DFT results

| Formula | Symmetry | Theory | E_f [eV atom⁻¹] | experiment |
|---|---|---|---|---|
| La4Te3 | No. 220 | r2SCAN | -1.53 | - |
| ScTa4C4 | No. 87 | r2SCAN | -0.78 | - |
| Fe8Ga | No. 139 | r2SCAN | -0.04 | - |
| LaCO | No. 12 | r2SCANh | -2.15 | formation enthalpy = -1339 kJ/mol for La2O2C2 (CO equilibrium pressure over La2O3 + C) |